Calculated properties

* SnSb (P4/mmm, no. 123), (100) facet, 12.4 Å film: PBE theoretical E_gap 0.0 eV [lab value: bulk SnSb (phase not stated): band gap = 0 eV (a metal, no gap)]
* wulfenite (PbMoO4) (I41/a), (001) surface, 6.2 Å film: r²SCAN+rVV10 theoretical E_gap 3.4 eV
* InGaAsSb (P3m1), (11-20) surface, 4.3 Å film: vdW-DF-cx theoretical E_gap 1.6 eV
* Li2TaNbO6 (R-3), (11-20) surface, 10.4 Å film: PBE theoretical E_gap 3.2 eV
* Sn2GeSi (R3m, no. 160), (11-20) facet, 6.4 Å film, hydrogen-capped: PBE theoretical E_gap 1.2 eV
* CoNiSi4 (P4/mmm), (101) surface, 9.2 Å film: revPBE theoretical E_gap 0.0 eV
* Al3InN4 (Cmmm, no. 65): GW (G0W0 from PBE) theoretical E_gap 3.9 eV
* Si2SnGe (P-4m2): HSE06 theoretical E_gap 0.6 eV
* LiBiO3 (R-3c, no. 167): HSE06@PBE theoretical E_gap 1.7 eV [lab value: LiBiO3 (Pccn): optical gap = 1.63 eV (diffuse reflectance)]
* Cu2ClBr (Pmc21): PBE theoretical E_gap 0.6 eV
* rutile SnO2 (P42/mnm): HSE06@PBE theoretical E_gap 2.7 eV [lab value: band gap = 3.54 eV (tetragonal, 300 K)]
* BaLaBi (Imm2, no. 44): PBE theoretical E_gap 0.0 eV
* GaP (R-3m): PBE0@PBE theoretical E_gap 2.1 eV [lab value: GaP (zinc blende, F-43m): band gap = 2.26 eV (indirect)]
* TiSiN2O (Cc, no. 9), (010) facet, 8.7 Å film: HSE06 theoretical E_gap 2.9 eV
* GaAlAsSb (Cm, no. 8), (010) facet, 10.5 Å film: PBE theoretical E_gap 0.8 eV
* Hf2Zr2CN3 (R3m), (11-20) surface, 6.4 Å film: r2SCAN theoretical E_gap 0.0 eV
* SrB6 (Pm-3m, no. 221), (110) facet, 11.8 Å film: SCAN theoretical E_gap 0.0 eV [lab value: bulk SrB6 (cubic hexaboride (CaB6 type), Pm-3m): band gap = 1.0 eV (20 K, ARPES)]
* AlSb, (110) facet, 13.1 Å film: r2SCAN theoretical E_gap 0.9 eV [lab value: bulk AlSb (zincblende, F-43m): band gap = 1.63 eV]
* KCl, (110) facet, 13.3 Å film: LDA theoretical E_gap 4.7 eV [lab value: bulk KCl (Fm-3m): band gap = 8.7 eV]
* SnSi3CGe3 (Cm, no. 8), (010) facet, 3.8 Å film: PBEsol theoretical E_gap 0.0 eV
* rhombohedral Sb2Se3, free-standing 2D crystal, 1 layer: HSE06+D3(BJ) theoretical E_gap 1.0 eV [lab value: bulk Sb2Se3 (orthorhombic, Pnma): band gap = 1.2 eV]
* α-Ga2O3 (R-3c, no. 167): HSE06@PBE theoretical E_gap 4.4 eV [lab value: band gap = 5.1 eV (α, corundum)]
* Nb5Te4 (I4/m), (001) surface, 5.5 Å film: LDA theoretical E_gap 0.0 eV
* Sb3GaSeS3Te2, sheet: LDA theoretical E_gap 0.3 eV
* orthorhombic SiS2: GLLB-SC theoretical E_gap 4.6 eV
* α-Bi2O3, (010) facet, 8.1 Å film: HSE06@PBE theoretical E_gap 3.5 eV [lab value: bulk Bi2O3 (P21/c): band gap = 2.8 eV (approximate)]
* GeHfO4 (Cmmm, no. 65), (100) facet, 13.1 Å film: PBE theoretical E_gap 1.2 eV
* 3C-SiC (F-43m), (110) surface, 12.3 Å film, hydrogen-capped: PBE0@PBE theoretical E_gap 3.4 eV [lab value: bulk SiC (3C, F-43m): band gap = 2.36 eV (approximate)]
* Al4PAs3 (Cm, no. 8), (010) facet, 8.0 Å film: HSE06@PBE theoretical E_gap 1.9 eV
* WMoSe3Te, sheet: HSE03 theoretical E_gap 1.6 eV
* ScGaO3 (R-3, no. 148): PBEsol theoretical E_gap 4.3 eV
* Sc3Al2N5 (Immm, no. 71), (010) facet, 8.8 Å film: PBEsol theoretical E_gap 0.7 eV